Computed values

GGA-PBE run on WMoCa2O8 in I-4 finished: vL (polycrystal) = 4.840 km/s, transverse elastic wave velocity in the polycrystal = 2.578 km/s, θD from the mean sound velocity = 360.3 K
PET-OMAD-S (machine-learned potential) run on Heusler SnNi2Lu in Fm-3m finished: vL (polycrystal) = 4.119 km/s, transverse elastic wave velocity in the polycrystal = 2.000 km/s, θD from the mean sound velocity = 266.9 K
PET-OMAD-S (machine-learned potential) run on antifluorite dirubidium selenide in Fm-3m finished: vL (polycrystal) = 2.509 km/s, transverse elastic wave velocity in the polycrystal = 1.204 km/s, θD from the mean sound velocity = 116.1 K
PET-OMAD-S (machine-learned potential) run on rock-salt lanthanum monophosphide finished: vL (polycrystal) = 4.248 km/s, transverse elastic wave velocity in the polycrystal = 1.961 km/s, θD from the mean sound velocity = 219.4 K
GGA-PBEsol run on V2TaB6 in R-3m finished: vL (polycrystal) = 8.856 km/s, transverse elastic wave velocity in the polycrystal = 5.462 km/s, θD from the mean sound velocity = 889.7 K
PET-OMAD-S (machine-learned potential) run on double perovskite AgCs2AsBr6 finished: vL (polycrystal) = 2.881 km/s, transverse elastic wave velocity in the polycrystal = 1.440 km/s, θD from the mean sound velocity = 152.0 K
PET-OMAD-S (machine-learned potential) run on half-Heusler lithium magnesium nitride finished: vL (polycrystal) = 9.300 km/s, transverse elastic wave velocity in the polycrystal = 5.779 km/s, θD from the mean sound velocity = 873.1 K
GGA-PBEsol run on PtYP in F-43m finished: vL (polycrystal) = 4.151 km/s, transverse elastic wave velocity in the polycrystal = 1.566 km/s, θD from the mean sound velocity = 194.6 K
GGA-PBEsol run on CsCl-type CsI in Pm-3m finished: vL (polycrystal) = 2.225 km/s, transverse elastic wave velocity in the polycrystal = 1.295 km/s, θD from the mean sound velocity = 119.4 K [experiment: longitudinal speed of sound = 2.225 km/s (CsCl type, 286 K, Hill average of single-crystal elastic constants, ultrasonic pulse), transverse speed of sound = 1.276 km/s (CsCl type, 286 K, Hill average of single-crystal elastic constants, ultrasonic pulse), Debye temperature = 120 K (CsCl type, calorimetric)]
GGA-PBEsol run on Ir3Ru in Pm-3m finished: vL (polycrystal) = 5.952 km/s, transverse elastic wave velocity in the polycrystal = 3.530 km/s, θD from the mean sound velocity = 484.2 K
SevenNet-l3i5 (machine-learned potential) run on VInBa2O6 in Fm-3m finished: vL (polycrystal) = 5.991 km/s, transverse elastic wave velocity in the polycrystal = 3.286 km/s, θD from the mean sound velocity = 453.0 K
GGA-PBEsol run on antifluorite disodium selenide, +3% isotropic strain within the (001) plane finished: vL (polycrystal) = 3.963 km/s, transverse elastic wave velocity in the polycrystal = 2.370 km/s, θD from the mean sound velocity = 260.1 K
r²SCAN run on MoTiGe2Si2 in F222 finished: vL (polycrystal) = 6.799 km/s, transverse elastic wave velocity in the polycrystal = 4.103 km/s, θD from the mean sound velocity = 552.8 K
PET-OMAD-S (machine-learned potential) run on Ag in Fm-3m, at 3 GPa finished: vL (polycrystal) = 4.191 km/s, transverse elastic wave velocity in the polycrystal = 2.022 km/s, θD from the mean sound velocity = 267.4 K [experiment: Ag (Fm-3m) at ambient pressure: longitudinal speed of sound = 3.65 km/s (isotropic), transverse speed of sound = 1.61 km/s (polycrystal, 295 K), Debye temperature = 220 K (approximate value)]
GGA-PBEsol run on GaBNP in P3m1, -1.5% isotropic strain within the (0001) plane finished: vL (polycrystal) = 8.743 km/s, transverse elastic wave velocity in the polycrystal = 5.193 km/s, θD from the mean sound velocity = 760.5 K
GGA-PBEsol run on ordered CdS0.5Se0.5 in P-4m2, -2.4% isotropic strain within the (001) plane finished: vL (polycrystal) = 3.879 km/s, transverse elastic wave velocity in the polycrystal = 1.696 km/s, θD from the mean sound velocity = 192.3 K
PET-OMAD-S (machine-learned potential) run on beta-PbLi in Pm-3m finished: vL (polycrystal) = 2.492 km/s, transverse elastic wave velocity in the polycrystal = 1.258 km/s, θD from the mean sound velocity = 150.8 K
PET-OMAD-S (machine-learned potential) run on AuY in Pm-3m, constrained to the YCu lattice finished: vL (polycrystal) = 4.119 km/s, transverse elastic wave velocity in the polycrystal = 1.917 km/s, θD from the mean sound velocity = 236.5 K
GGA-PBEsol run on beta-beryllia, under +0.75% shear between [100] and [001] finished: vL (polycrystal) = 11.39 km/s, transverse elastic wave velocity in the polycrystal = 6.640 km/s, θD from the mean sound velocity = 1138 K [experiment: unstrained BeO (P63mc): longitudinal speed of sound = 11.44 km/s (ceramic, 99.9% pure, 0.6% porosity), transverse speed of sound = 7280 m/s (porosity 0.006), Debye temperature = 1173 K]
GGA-PBE run on KF (potassium fluoride) in Fm-3m finished: vL (polycrystal) = 4.635 km/s, transverse elastic wave velocity in the polycrystal = 2.633 km/s, θD from the mean sound velocity = 321.3 K [experiment: longitudinal speed of sound = 4.63 km/s (NaCl structure, polycrystal, derived from elastic constants and density, VRH average), transverse speed of sound = 2.548 km/s (NaCl structure, polycrystal, derived from elastic constants and density, VRH average), Debye temperature = 336 K (calorimetric, low-temperature limit)]
GGA-PBE run on AlSb in F-43m finished: vL (polycrystal) = 4.644 km/s, transverse elastic wave velocity in the polycrystal = 2.658 km/s, θD from the mean sound velocity = 282.1 K [experiment: longitudinal speed of sound = 4.91 km/s, transverse speed of sound = 2.84 km/s, Debye temperature = 292 K]
GGA-PBEsol run on Pd3Ir in Pm-3m finished: vL (polycrystal) = 5.059 km/s, transverse elastic wave velocity in the polycrystal = 2.563 km/s, θD from the mean sound velocity = 352.0 K
GGA-PBEsol run on NaCl-type rubidium iodide finished: vL (polycrystal) = 2.232 km/s, transverse elastic wave velocity in the polycrystal = 1.206 km/s, θD from the mean sound velocity = 109.9 K [experiment: longitudinal speed of sound = 2.24 km/s (298 K), transverse speed of sound = 1.2 km/s (at 298 K), Debye temperature = 103 K (0 K)]
GGA-PBEsol run on Na2Te in Fm-3m, -0.8% uniaxial strain along [110] finished: vL (polycrystal) = 3.450 km/s, transverse elastic wave velocity in the polycrystal = 1.962 km/s, θD from the mean sound velocity = 205.6 K